First-principles data

Calculations on Co1 Fe2 Mn1 (R-3m) (+2% uniaxial strain parallel to [11-20]) with PBE (remark: doubtful) yield a cell volume per atom of 11.1 Å³/atom.
With PBE, we obtain for PbBF4I (F-43m) a theoretical density of 5.587 g/cm3, a mean nearest-neighbour distance of 1.958 Å, an a-axis lattice constant of 7.939 Å and a ⟨d⟩ from the Pb site to its 16 NNs of 3.377 Å.
Calculations on ordered Fe3Ge0.5Si0.5 (P4/mmm) with SevenNet-0 (machine-learned potential) yield a cell volume per atom of 11.7 Å³/atom.
With HSE06, we obtain for wurtzite indium(III) arsenide (P63mc) a calculated electronic band gap of 0.22 eV. Experiment gives InAs (wurtzite, P63mc) a band gap of 0.44 eV (nanostructure, 300 K, polarized photocurrent spectroscopy).
With PBE, we obtain for ordered Al0.5In1.5O3 (R32) (38% unlike-species pairs, R3 ordering) an effective mass of electrons of 0.20 m0.
With PET-OMat-S+D3(BJ) (machine-learned potential), we obtain for ordered ZnSe0.5Te0.5 (P3m1) a bulk modulus B_0 of 54 GPa.
With AM05, we obtain for NaBr (P63/mmc) (started as wurtzite) a formation energy of -1.56 eV per atom. Experimentally, NaBr (cubic, Fm-3m) has a formation enthalpy of -361 kJ/mol (298 K).
Calculations on antifluorite dilithium telluride (under an applied pressure of 4 GPa) with PBEsol yield an a-axis lattice constant of 6.202 Å, a theoretical density of 3.939 g/cm3, a mean nearest-neighbour distance of 2.686 Å, a shortest Li–neighbor distance in the first coordination shell of 2.686 Å, a distance from Li to its farthest first-shell neighbor of 2.686 Å and a volume strain ε_V of -10.97 %. Experimentally, Li2Te (fluorite, Fm-3m) at ambient pressure has a = 6.5 Å (X-ray diffraction) and a density of 3.39 g/cm³ (X-ray).
Calculations on CaF2-type cobalt disilicide (uniaxial ε_[111] = +3%, ε_⊥ = 0) with PBE yield a mean nearest-neighbour distance of 2.339 Å, a shortest Co–neighbor distance in the first coordination shell of 2.339 Å and a distance from Co to its farthest first-shell neighbor of 2.361 Å.
With PBEsol, we obtain for B1 Rh3 Sc1 (Pm-3m) (remark: doubtful: the average over energy may be far from the value at the Fermi level itself, and can even change the other way) a density of states within about 0.2 eV of the Fermi energy of 0.636 states/eV per atom.
Calculations on Mg2 O8 S1 Se1 (Amm2) with SevenNet-0 (machine-learned potential) yield a lowest zone-centre optic mode frequency (negative when imaginary) of 119.8 1/cm.
Calculations on nickel titanium (P4/nmm) (under biaxial strain of +3% in the (001) plane, other dimensions fixed) with PBEsol yield a mean nearest-neighbour distance of 2.511 Å, a shortest Ti–neighbor distance in the first coordination shell of 2.511 Å and a distance from Ti to its farthest first-shell neighbor of 3.153 Å.
With PET-OMat-S (machine-learned potential), we obtain for Cs1 I6 Rb1 Te1 (F-43m) a formation energy of -0.94 eV per atom.
Calculations on boron nitride (P63/mmc) ((0001) biaxial strain, ε = +1%) with vdW-DF-cx yield a lowest zone-centre optic mode frequency (negative when imaginary) of 43.57 1/cm.
Calculations on ordered Ti0.75Zr0.25O2 (Pm) with r²SCAN yield a ⟨d⟩ from the Zr site to its 5 NNs of 2.028 Å.
Calculations on Sn2GeSi5 (Cm) (-1% uniaxial strain along [100]) with PBEsol yield an a-axis lattice constant of 14.88 Å, a b lattice parameter of 4.051 Å, a c-axis lattice parameter of 6.965 Å, a theoretical density of 3.986 g/cm3, a mean nearest-neighbour distance of 2.430 Å and a shortest Si–neighbor distance in the first coordination shell of 2.364 Å.
Calculations on Be1 Cu1 O2 (I-42d) with PBEsol (remark: doubtful) yield a density of states within about 0.2 eV of the Fermi energy of 0.360 states/eV per atom and a degree of spin polarisation around E_F of -75.77 %.
Calculations on Fe3RhN (Pm-3m) (-1.6% biaxial strain in the (111) plane) with PBE (remark: doubtful) yield a cell volume per atom of 11.3 Å³/atom.
Calculations on MgMnTe2 (P3m1) with PBEsol (remark: not the ground state) yield a second-order elastic constant C33 of 59.43 GPa, a second-order elastic constant C44 of 9.00 GPa and a highest spin moment of any atom of 4.173 μB.
With PBEsol, we obtain for Sr2CoVO6 (P4/mmm) (at 8 GPa) (remark: doubtful) a highest spin moment of any atom of 1.432 μB.
Calculations on Cl1 O4 Tb1 Y2 (P4/mmm) with PBE yield a formation energy of -3.22 eV per atom.
With PBE, we obtain for Fe3 Ni3 Si2 (Pmmm) ((100) biaxial strain, ε = +1%) a cell volume per atom of 11.2 Å³/atom.
With MACE-MPA-0 (machine-learned potential), we obtain for As4 O4 Se1 Te1 (C2/m) (remark: without LO-TO splitting) a highest optical phonon frequency at Γ of 616 1/cm.
With vdW-DF-C09, we obtain for H8 Li3 N4 Tl1 (I-4) a hole effective mass (harmonic mean over directions) of 2.770 m0.